Simulation summary

According to PET-OMat-S (machine-learned potential), Sn substituting for Ga in Ir4In5Ga3 (P-43m) (1 in 6) has an energy of substitution of -0.04 eV.
As measured, MgGeN2 (Pna21) has a band gap of 4.28 eV (film, optical transmittance). At the hybrid DFT (HSE06) level, magnesium germanium nitride (P3m1) shows a calculated minimum direct energy gap of 1.262 eV.